MACE-MPA-0 (machine-learned potential) run on C36 NbCo2 (P63/mmc), +0.8% uniaxial strain along [1-100] finished: volume = 13 Å³/atom; vs expt.: unstrained NbCo2 (Fd-3m): volume 12.95 Å³/atom (diffraction)
PET-OMat-S (machine-learned potential) run on HgBe3S3Se (P3m1) finished: C44 = 32.35 GPa, Voigt-Reuss-Hill Poisson ratio ν_VRH = 0.278, aggregate compressional wave velocity VP = 5.054 km s⁻¹, shear sound speed (polycrystalline) = 2.804 km s⁻¹, ΘD (elastic) = 357.5 K
GGA-PBEsol run on nitratine (NaNO3), +1.2% biaxial strain parallel to (0001) finished: elastic strain energy = 0.471 meV/atom, average in-plane stress (tensile positive) = 0.744 GPa
r²SCAN run on ordered Hf0.5Zr0.5WSi2 (Pm) finished: calculated density = 9.936 g cm⁻³, ⟨dNN⟩ = 2.555 angstrom, cell length a = 6.236 angstrom, unit-cell edge length b = 4.039 angstrom, c-axis lattice parameter = 9.954 angstrom, ∠(a, c) of the conventional cell = 91.78 °
r²SCAN run on InGa2As3 (P6_3mc) finished: C33 = 148.0 GPa, C44 = 31.34 GPa, Voigt-Reuss-Hill Poisson ratio ν_VRH = 0.254, HV (empirical estimate) = 5.794 GPa, aggregate compressional wave velocity VP = 4.652 km s⁻¹, shear sound speed (polycrystalline) = 2.670 km s⁻¹
PBE0@PBE run on ordered In0.5Al0.5P (P-4m2), -0.5% axial strain in the [001] direction finished: calculated direct band gap = 3.149 eV; vs expt.: In0.5Al0.5P (alloy, F-43m): smallest direct gap 2.61 eV (film, 6e+17 carriers per cm³, p-type cladding layer in laser structure, photoreflectance)
r²SCAN run on hexagonal WO3 (P6/mmm) finished: volume = 15 Å³/atom; vs expt.: volume 14.99 Å³/atom (diffraction)
PBE+D3(BJ) run on Sb2Te3 (R-3m), -0.5% biaxial strain in the (0001) plane finished: volume = 31 Å³/atom; vs expt.: unstrained Sb2Te3 (R-3m): volume 31.97 Å³/atom (302 K, diffraction)
DFT-LDA run on IrPd3 (P-6m2), at 2 GPa finished: cell length a = 2.696 angstrom, c-axis lattice parameter = 17.73 angstrom, calculated density = 15.22 g cm⁻³, ⟨dNN⟩ = 2.688 angstrom
r²SCAN run on EuMg2Sb2 (P-3m1), P = 6 GPa finished: net magnetization = 1.4 μ_B/atom; vs expt.: EuMg2Sb2 (trigonal CaAl2Si2-type, P-3m1) at ambient pressure: saturation moment per atom 1.4 μB (single crystal, in a saturating field, 1.8 K, isothermal magnetization up to 5.5 T)
SCAN run on Fe2As (P4/nmm), spins alternating (100) planes finished: net magnetization = 0.0 μ_B/atom
r²SCAN run on Pt2Pd2GeSi3 (Pm), at 10 GPa finished: volume = 15 Å³/atom
r²SCAN+D3(BJ) run on Sb3B5N8 (P3m1), in the Al3B5N8 lattice finished: electronic DOS in a window of about ±0.4 eV centered on the Fermi energy = 0.090 states/eV per atom
GGA-PBE run on CsCl-type NiAl, -0.5% biaxial strain parallel to (001) finished: calculated energy gap = 0.0 eV; vs expt.: unstrained NiAl (CsCl structure, Pm-3m): band gap 0 eV (metallic, no gap)
DFT-LDA run on RuCoNi3Al5 (Amm2), +3% axial strain in the [010] direction finished: electronic DOS in a window of about ±0.2 eV centered on the Fermi energy = 0.568 states/eV per atom, largest local magnetic moment (spin contribution) = 0.021 μ_B
GGA-PBEsol run on rock-salt CdTe (Fm-3m), +0.5% biaxial strain parallel to (001) (remark: doubtful) finished: density of states at the Fermi level = 0.496 states/eV per atom
MEAM (force field) run on MnFe2 (Cmme) (remark: without LO-TO splitting) finished: ω_max(Γ) = 270 cm-1
SCAN run on TaMoSe2Te2 (P-6m2), +1.2% biaxial strain parallel to (0001) finished: electronic DOS in a window of about ±0.2 eV centered on the Fermi energy = 0.675 states/eV per atom
optB88-vdW run on double perovskite Ba2MgWO6 (Fm-3m), -1.6% biaxial strain parallel to (001) finished: volume = 13 Å³/atom; vs expt.: unstrained Ba2MgWO6 (Fm-3m): volume 13.32 Å³/atom (diffraction)
MACE-MPA-0 (machine-learned potential) run on Fe2Co4SbSi (R-3m) finished: bulk modulus = 202 GPa
r²SCAN run on Zr2Nb3C2N3 (Cm), +1.5% axial strain in the [100] direction finished: calculated energy gap = 0.0 eV
GW (G₀W₀@PBE) run on ordered AlSe0.5S0.5 (P-6m2), in the Ga2SeS lattice finished: calculated energy gap = 1.9 eV
GLLB-SC run on LiCl (Fm-3m), P = 3 GPa finished: hole eff. mass (directional harmonic avg.) = 1.151 m_0
GGA-PBE run on cubic CuCr2O4 finished: cell length a = 8.371 angstrom, calculated density = 5.243 g cm⁻³, ⟨dNN⟩ = 1.988 angstrom, smallest first-neighbour distance of copper = 2.014 angstrom, maximum first-shell bond length around copper = 2.014 angstrom; vs expt.: a = 8.35 Å (spinel); CuCr2O4 (tetragonal spinel, I41/amd): density 5.4 g/cm³